| formula | symmetry | system | functional | remark | result | experiment |
|---|---|---|---|---|---|---|
| AlIn₅P₅As | P3m1 | +2.4% strain applied along the [11̄00] axis | PBE+D4 | - | conduction-band effective mass 0.06 m_0 | - |
| VTi₃O₈ | C2/m | +3% strain along [010], no Poisson relaxation | r2SCAN | - | largest on-site spin moment 0.964 μ_B | - |
| Si₂C₃ | Imma | - | MACE-MPA-0 (machine-learned potential) | doubtful: it relaxed to a cell whose proportions differ from the given one's by over 8% | volume per atom 9 Å^3/atom | - |
| PtNi | Pm3̄m | under 1.5 GPa | r2SCAN | - | DOS within ~0.2 eV of EF 1.477 states/eV per atom; avg. Fermi velocity vF 3.569 10⁵ m/s | - |
| ordered Hf₀.₂₅Ti₀.₇₅Si | Pmmm | under biaxial strain of +4.5% in the (010) plane | PBE | - | energy difference ΔE with respect to the unstrained lattice 27.49 meV/atom; average in-plane stress (tensile positive) 5.108 GPa | - |
| cubic perovskite TiSrO₃ | - | under biaxial strain of -2% in the (111) plane | PBEsol | without LO-TO splitting | highest-frequency Γ mode without LO–TO splitting 584 cm⁻¹ | unstrained TiSrO3 (cubic perovskite, Pm-3m): highest zone-centre phonon = 546 cm⁻¹ (earlier experimental reports) |
| wurtzite AlAs | P6₃mc | under biaxial strain of +1% in the (0001) plane | GFN1-xTB (tight binding) | - | lowest zone-centre optic mode frequency (negative when imaginary) 40.83 cm⁻¹ | - |
| Hf₂ScKO₆ | Amm2 | - | PBE+U | - | theoretical lowest direct bandgap 3.670 eV | - |
| PtZrS₄ | P2/m | under biaxial strain of +1.5% in the (100) plane | r2SCAN+D3(BJ) | - | unit cell dimension a 5.700 Å; cell length b 3.669 Å; lattice parameter c 6.007 Å; density 5.484 g cm⁻³; nearest-neighbor distance averaged over all atoms 2.453 Å; distance from sulfur to the closest atom in its first coordination shell 2.426 Å | - |
| SnGa₂Cd₃O₈ | Cm | under biaxial strain of -2% in the (100) plane | PBE | - | energy difference ΔE with respect to the unstrained lattice 6.813 meV/atom; average in-plane stress (tensile positive) -4.030 GPa | - |
| PbZn2PAs | P4mm | - | LDA (VWN) | - | theoretical Eg 0.0 eV | - |
| V₃Au₂S₆Te | P6̄2m | - | rSCAN | doubtful: the average over energy may be far from the value at the Fermi level itself, and can even change the other way | DOS within ~0.4 eV of EF 0.419 states/eV per atom | - |